Simulation summary

LDA (VWN) run on tetragonal Co4Zn in I4/m, under 8 GPa finished: magnetic moment = 1.14 μB/atom
DFT-LDA run on tetragonal MgFeNi2C in P4/mmm, -1% uniaxial strain parallel to [100] finished: magnetic moment = 0.00 μB/atom
MS1 run on tetragonal LaMnFeSn2 in I-4m2 (remark: not the ground state) finished: magnetic moment = 1.27 μB/atom
PBEsol+SOC run on rhombohedral lanthanum iron oxide, uniaxial strain ∥ [0001]: -3%, transverse dimensions constant finished: magnetic moment = 0.66 μB/atom; vs measured: unstrained LaFeO3 (orthorhombic perovskite, Pnma): saturation moment per atom 0.0088 μB (single crystal, in a saturating field, weak ferromagnetic moment of canted antiferromagnet)
GGA-PBEsol run on tetragonal SrMnSn in P4/nmm (remark: not the ground state) finished: magnetic moment = 1.30 μB/atom
rev-vdW-DF2 run on tetragonal TiAg5 in P4/mmm, cell parameters taken from ZrAg5 finished: magnetic moment = 0.18 μB/atom
r²SCAN+rVV10 run on CuSiS3 in C2/m finished: magnetic moment = 0.18 μB/atom
WC run on ScCo4Au in F-43m finished: magnetic moment = 0.92 μB/atom
HSEsol run on hexagonal NiGaO3 in P63/mmc, +1% biaxial strain parallel to (11-20), zero out-of-plane strain finished: magnetic moment = 0.20 μB/atom
WC run on D03 Fe3Ga, under 4 GPa finished: magnetic moment = 1.52 μB/atom
rVV10 run on 1T-manganese diselenide, (0001) biaxial strain, ε = +1.5% finished: magnetic moment = 0.99 μB/atom; vs measured: MnSe2 (P-3m1): saturation moment per atom 1.3 μB (monolayer, film, approximate, MBE-grown on GaSe-seeded GaAs)
GGA-PBEsol run on orthorhombic CoNi5 in Cmmm finished: magnetic moment = 0.81 μB/atom
GGA-PBEsol run on Sr3NiO4 in R-3c finished: magnetic moment = 0.25 μB/atom
r²SCAN run on monoclinic Co2Fe3 in C2/m finished: magnetic moment = 2.40 μB/atom
BEEF-vdW run on VPbO2 in R-3m, -1% uniaxial strain along [11-20] finished: magnetic moment = 0.45 μB/atom
TPSS run on cubic NbIrCoAl in F-43m finished: magnetic moment = 0.50 μB/atom
HSE run on rhombohedral Mn3Co4Zn in R-3m finished: magnetic moment = 2.38 μB/atom
r²SCAN run on VRh2Ga in Fm-3m finished: magnetic moment = 0.49 μB/atom
r²SCAN+D3(BJ) run on Cu2TiSnO6 in Pmm2 (remark: not the ground state) finished: magnetic moment = 0.20 μB/atom
GGA-PBEsol run on hexagonal Zr3V3SiAs2 in P-62m finished: magnetic moment = 0.33 μB/atom
HSE run on tetragonal Fe2CoMn2Ni in P4mm (remark: doubtful: it relaxed to a cell whose proportions differ from the given one's by over 8%) finished: magnetic moment = 2.82 μB/atom
GGA-PBEsol run on TiV3C2 in P3m1, on the lattice of TiTa3C2 finished: magnetic moment = 0.10 μB/atom
DFT-LDA run on half-Heusler MnCoTe finished: magnetic moment = 1.33 μB/atom
HSE run on tetragonal Co4Ni2Al3In3 in I4/mmm finished: magnetic moment = 0.47 μB/atom
WC run on Heusler Co2MnSb in Fm-3m finished: magnetic moment = 1.49 μB/atom
EV93 run on orthorhombic BaCu3O4 in Cmmm finished: magnetic moment = 0.12 μB/atom
AM05 run on TaRuFe4 in F-43m finished: magnetic moment = 0.98 μB/atom
GGA-PBEsol run on Li3RhO4 in Cmmm, +2% biaxial strain in the (010) plane, other dimensions held finished: magnetic moment = 0.00 μB/atom
r²SCAN+rVV10 run on LaMnAsO6 in P312 finished: magnetic moment = 0.33 μB/atom
GGA-PBEsol run on orthorhombic FeIr3 in Fmmm finished: magnetic moment = 0.65 μB/atom
GGA-PBEsol run on hexagonal HoCo3B2 in P6/mmm, +3% uniaxial strain parallel to [11-20] finished: magnetic moment = 0.70 μB/atom; vs measured: unstrained HoCo3B2 (P6/mmm): saturation moment per atom 1.627 μB (magnetization at 4.2 K up to 7 T)
HSE run on L12 Fe3Ge finished: magnetic moment = 2.11 μB/atom; vs measured: saturation moment per atom 1.65 μB (cubic)